Simulation summary

Compound & Symmetry & System & Theory & Remark & Result & lab value \\
\hline
FeMn$_5$ & No. 189 & strained +3.38% in shear between [11$\bar{2}$0] and [1$\bar{1}$00] & DFT (PBEsol) & - & density of states within about 0.2 eV of the Fermi level 1.246 states/eV per atom; energy relative to the unstrained cell 5.334 meV/atom; shear stress 4.747 GPa & - \\
chalcopyrite AlCuS$_2$ & No. 122 & - & HSE06 hybrid DFT & - & formation energy -0.99 eV per atom & - \\
TlHI2 & I4/mcm & - & DFT (PBEsol) & - & formation energy -0.47 eV per atom & - \\
Al$_4$Ir$_2$Rh & No. 166 & - & r2SCAN meta-GGA & - & density of states within about 0.2 eV of the Fermi level 0.404 states/eV per atom & - \\
cubic perovskite BaNbO$_3$ & - & - & DFT (PBEsol) & - & resistivity at 300 K 8.8 μΩ cm & - \\
O$_4$SrW & No. 13 & - & r²SCANh & - & calculated smallest direct gap 4.740 eV & - \\
AlB$_4$N$_4$P & No. 160 & strained +1.2% in shear between [11$\bar{2}$0] and [1$\bar{1}$00] & HISS & doubtful & calculated band gap 0.87 eV & - \\
CsH$_2$KPt & No. 160 & lattice fixed to that of CsRbPtH$_2$ & HSE06 hybrid DFT & - & calculated band gap 3.13 eV & - \\
kesterite Ag$_2$S$_4$SiZn & - & - & r2SCAN meta-GGA & without LO-TO splitting & highest zone-center phonon frequency 496 cm⁻¹ & - \\
CSi$_7$ & No. 25 & +1.2% [010] uniaxial strain & GFN1-xTB (tight binding) & - & volume 18.9 Å³ per atom & - \\
Ga$_4$N$_2$PSb & No. 6 & - & r2SCAN meta-GGA & - & calculated band gap 0.00 eV & - \\
C11b PdTi$_2$ & - & -0.75% [100] uniaxial strain & PET-OMAD-S (machine-learned potential) & - & volume 15.5 Å³ per atom & unstrained PdTi2 (I4/mmm): volume = 16.00 Å³/atom (diffraction) \\
AlLa$_2$LuS$_6$ & No. 146 & - & HSE06 hybrid DFT & - & volume 23.3 Å³ per atom & - \\
Cl$_4$InMgTl & No. 8 & - & DFT (PBEsol) & - & hole mass (harmonic mean over directions) 1.325 m_e; shear modulus (Hill average) 9.36 GPa; Young's modulus (Hill average) 23.28 GPa; highest zone-centre vibration of the computed cell 284.6 cm⁻¹; energy of mixing from MgTl2Cl4 and MgIn2Cl4 in the C2/m structure 1.479 meV/atom; Poisson's ratio (Hill average) 0.243 & - \\
MoPt2-type Pt$_2$W & - & -1.5% [100] uniaxial strain & PET-OMAD-S (machine-learned potential) & - & lowest optical phonon at the zone centre (negative if imaginary) 108.2 cm⁻¹ & - \\
Ag$_2$CdZr & No. 119 & - & r2SCAN meta-GGA & - & volume 19.0 Å³ per atom & - \\